* Ca$_{3}$Ag$_{3}$BiP$_{2}$ in P-6, #174: r2SCAN V/N 22.1 Å³/atom
* NiMoO$_{3}$ in R-3, #148: r2SCAN V/N 10.2 Å³/atom
* KZnCdBO$_{3}$Cl$_{2}$ in R3, #146, 0.5 GPa: PBEsol V/N 21.6 Å³/atom
* C$_{4}$H$_{10}$S in P1, #1: LDA V/N 8.0 Å³/atom
* Fr4CdP2 in R-3m: r2SCAN V/N 47.9 Å³/atom
* CrPt$_{5}$ in P4/mmm, #123: PBEsol V/N 14.4 Å³/atom
* cubic CaSiO$_{3}$ perovskite in Pm-3m, #221, 9 GPa: LDA V/N 8.5 Å³/atom; vs experiment: CaSiO3 (P-1) at ambient pressure: volume = 12.56 Å³/atom (diffraction)
* TiVCo$_{4}$ in F-43m, #216: PBEsol V/N 11.4 Å³/atom
* Sc$_{4}$GeSe$_{3}$ in P2/c, #13: r2SCAN V/N 20.7 Å³/atom
* Mg$_{2}$La$_{2}$Sb$_{2}$O in I4/mmm, #139: MACE-MPA-0 (machine-learned potential) V/N 23.9 Å³/atom
* ordered Al$_{2}$BiSe$_{0.5}$S$_{0.5}$ in I-4m2, #119: r2SCAN V/N 22.4 Å³/atom
* CsLiAgF$_{6}$ in P-31c, #163: PET-MAD-S 1.6 (machine-learned potential) V/N 17.8 Å³/atom